crystal, space group, method, result, experimental value
tetragonal KBF4, "I41/a, no. 88", r2SCAN0, calculated minimum direct band gap 11.79 eV; mass per unit volume 2.63 g/cc, "KBF4 (orthorhombic, Pnma): density 2.498 g/cm³"
trigonal CsAlMo2O8, "P-3m1, no. 164", PBE, calculated minimum direct band gap 3.91 eV, -
NaGaH4, Cmcm, HSE06, calculated minimum direct band gap 6.22 eV, -
orthorhombic Cs5GdS4, "I222, no. 23", PBE, calculated minimum direct band gap 2.06 eV, -
I-Cu2WS4, I-42m, HSEsol, calculated minimum direct band gap 0.72 eV; calculated fundamental gap including spin–orbit effects 0.56 eV; mass per unit volume 5.08 g/cc; E_compound − E_competing phases 169 meV/atom, "optical gap 2.1 eV (roughly, at an unstated temperature, by diffuse reflectance, on a powder)"
Cs2GeI2Br4, P4/mmm, HSEsol, calculated minimum direct band gap 0.50 eV; mass per unit volume 4.58 g/cc, -
BeMoN2, P63mc, HSE06, calculated minimum direct band gap 1.92 eV, -
tetragonal Rb2HgO2, "I4/mmm, no. 139", HSE06, calculated minimum direct band gap 3.65 eV, -
monoclinic NaCu2InI6, "C2/m, no. 12", HSE06, calculated minimum direct band gap 0.82 eV, -
LiNiO2, C2/c, HSE06, calculated minimum direct band gap 2.28 eV; mass per unit volume 4.91 g/cc, "LiNiO2 (R-3m): band gap 0.4 eV (powder); LiNiO2 (layered, R-3m): density 4.7 g/cm³"
monoclinic Na2WTcO6, "C2/m, no. 12", HSE06, calculated minimum direct band gap 1.51 eV; mass per unit volume 6.25 g/cc, -
tetragonal Cs2SnCl4, "I4/mmm, no. 139", HSEsol, calculated minimum direct band gap 1.93 eV; mass per unit volume 3.37 g/cc; E_compound − E_competing phases 17 meV/atom, -
CsHSe, P4/nmm, HSE06, calculated minimum direct band gap 3.51 eV, -
trirutile-type Li2MoF6, -, r2SCAN+U, calculated minimum direct band gap 1.93 eV, -
monoclinic CsCuF3, "C2/c, no. 15", HSE06, calculated minimum direct band gap 4.91 eV; mass per unit volume 4.35 g/cc, -
tetragonal Cr2MoO6, "P42/mnm, no. 136", r2SCAN+U, calculated minimum direct band gap 1.37 eV, -
N2S6O4, P1, PBE+D3, calculated minimum direct band gap 1.85 eV, -
orthorhombic AuScF4, "Imma, no. 74", HSE06, calculated minimum direct band gap 2.58 eV, -
tetragonal Na2ZnSnS4, "I-4, no. 82", HSE06, calculated minimum direct band gap 3.13 eV, band gap 3.1 eV (tetragonal)
tetragonal ordered Cd0.5Zn0.5Te, "I-42d, no. 122", HSE06, calculated minimum direct band gap 1.81 eV, -
orthorhombic Al2Se3, "Pnma, no. 62", HSE06, calculated minimum direct band gap 2.28 eV, "Al2Se3 (wurtzite, P63mc): band gap 3.1 eV (298 K)"
cubic Si2O3Br2, "I213, no. 199", r²SCAN, calculated minimum direct band gap 5.34 eV, -
SiAs2S5, C2, r2SCAN+rVV10, calculated minimum direct band gap 2.77 eV, -
tetragonal RbTcF5, "P4/mmm, no. 123", r2SCAN+rVV10, calculated minimum direct band gap 2.09 eV, -
AgAlTe2, P-4m2, HSE06, calculated minimum direct band gap 1.43 eV, "AgAlTe2 (chalcopyrite, I-42d): band gap 2.27 eV (300 K)"
hexagonal NaBaBi, "P-62m, no. 189", HSE06, calculated minimum direct band gap 0.84 eV; calculated fundamental gap including spin–orbit effects 0.39 eV, -
orthorhombic Rb2InGaH4, "Amm2, no. 38", HSE06, calculated minimum direct band gap 1.53 eV, -
tetragonal CsNiO2, "I-42d, no. 122", r2SCAN+U, calculated minimum direct band gap 1.80 eV, -
tetragonal MnMoO4, "I41/a, no. 88", HSE06, calculated minimum direct band gap 3.65 eV; mass per unit volume 5.15 g/cc, MnMoO4 (C2/m): density 4.05 g/cm³
orthorhombic Cs2BeHBr3, "Pnma, no. 62", HSE06+D3, calculated minimum direct band gap 6.31 eV; mass per unit volume 3.97 g/cc, -
triclinic Hg5O3Br, "P-1, no. 2", HSE06, calculated minimum direct band gap 1.92 eV, -
tetragonal CsAlCl4, "I41/a, no. 88", HSE06, calculated minimum direct band gap 6.93 eV, -